DFT results

Calculations on Co2VTiAs2 (#115) with PET-OMat-S (machine-learned potential) yield a C44 of 82.34 GPa, a Poisson's ratio from the Hill-averaged bulk and shear moduli of 0.271, a polycrystalline longitudinal sound velocity of 5.962 km/s, a v_t (polycrystal) of 3.340 km/s and an elastic Debye temperature θ_D of 454.8 K.
Calculations on Pt3PdTi4Ge4 (#215) with rev-vdW-DF2 yield an enthalpy of mixing ΔH_mix from the F-43m end members TiPtGe and TiPdGe of 0.823 meV per atom.
Calculations on MgCdSe2 (P-4m2) (-2.4% biaxial strain in the (001) plane) with WC yield an elastic strain energy of 4.483 meV per atom and an average in-plane normal stress (+ tensile, − compressive) of -1.079 GPa.
Calculations on IrMnTe (#216) with LDA+SOC yield a near-Fermi-level density of states (DOS, window half-width ≈ 0.2 eV) of 0.461 states/eV per atom, a maximum atom-resolved spin moment of 3.542 Bohr magnetons and a magnitude of the largest atomic orbital magnetic moment of 0.088 Bohr magnetons.
Calculations on Ta3VCN3 (#156) with SevenNet-l3i5 (machine-learned potential) yield a G_VRH of 144.4 GPa, an E_Hill of 377.7 GPa, a C11 of 512.9 GPa, a C12 of 244.5 GPa, a C13 of 171.8 GPa and a C33 of 757.9 GPa.
Calculations on CuAu-ordered AlGaN2 (+2.25% [100]/[001] shear strain) with r2SCAN yield an average nearest-neighbor distance ⟨d_NN⟩ of 1.900 Å, a shortest Al–X distance (X in the first shell) of 1.883 Å and a longest Al bond length in the first coordination shell of 1.900 Å.
With PET-OMat-S (machine-learned potential), we obtain for ScCoZn (Imma) a bulk modulus K of 113 GPa.
With r2SCAN, we obtain for GaTi2 (#189) a cell volume per atom of 16.4 Å³ per atom. When GaTi2 (P63/mmc) is measured, the volume is 16.15 Å³/atom (diffraction).
With optB86b-vdW, we obtain for CuAuHf (#129) (lattice fixed to that of HfPdCu) a near-Fermi-level density of states (DOS, window half-width ≈ 0.2 eV) of 0.462 states/eV per atom.
With PBEsol, we obtain for AuAgPt2Zr8 (#139) (-2.4% equibiaxial strain in (100), other strain components zero) a lowest optical phonon frequency at Γ (imaginary shown as negative) of 38.98 1/cm.
Calculations on Au3Na2KP2 (#166) (+3% [1-100]/[0001] shear strain) with PET-MAD-S 1.6 (machine-learned potential) yield a lowest optical phonon frequency at Γ (imaginary shown as negative) of 42.18 1/cm.
Calculations on RhIr7 (#225) with PET-OMat-S (machine-learned potential) yield a cell volume per atom of 14.4 Å³ per atom.
Calculations on InRhHf4 (#123) with PBEsol yield a bulk modulus K of 127 GPa.
Calculations on InScSb2S6 (#160) ((0001) biaxial strain, ε = -3%) with HSE06 yield a calculated direct gap E_g,dir of 1.304 eV.
With r2SCAN, we obtain for InGa5PBi5 (#156) a ΔE_f of -0.01 eV per atom.
Calculations on MgCa2O3 (#164) with MACE-MPA-0 (machine-learned potential) (remark: without LO-TO splitting) yield a highest-frequency Γ mode without LO–TO splitting of 545 1/cm.
With r2SCAN, we obtain for BaPdAlGa (R3m) (remark: doubtful) a ρ_ph(300 K) in the ab plane of 102.5 μΩ·cm, a ρ_ph(300 K) along c of 418.1 μΩ·cm, a λ of 3.406 and an electron mean free path at room temperature of 1.786 nm.
With PBEsol, we obtain for GaLiY (#194) (at a pressure of 4 GPa) a cell volume per atom of 19.1 Å³ per atom.
Calculations on Al3Co2 (P-3m1) with AM05 yield a calculated bandgap energy of 0.00 eV.
Calculations on Ta2ZrSi2 (#127) with vdW-DF-cx yield a near-Fermi-level density of states (DOS, window half-width ≈ 0.2 eV) of 0.245 states/eV per atom.
With HSE06, we obtain for CuO (P42/mmc) (-0.8% uniaxial strain along [100]) a lowest optical phonon frequency at Γ (imaginary shown as negative) of 173.7 1/cm.
With PBEsol, we obtain for Ni2Pt7 (#162) (at a pressure of 5 GPa) a near-Fermi-level density of states (DOS, window half-width ≈ 0.2 eV) of 1.566 states/eV per atom and a maximum atom-resolved spin moment of 0.848 Bohr magnetons.
Calculations on In3CdBa (#119) with MACE-MPA-0 (machine-learned potential) (remark: without LO-TO splitting) yield a highest-frequency Γ mode without LO–TO splitting of 144 1/cm.
Calculations on PtRuMoW (#47) (lattice fixed to that of NbMoRuPt) with r2SCAN yield an average nearest-neighbor distance ⟨d_NN⟩ of 2.779 Å and a W-site bond length averaged over the 12 nearest neighbours of 2.789 Å.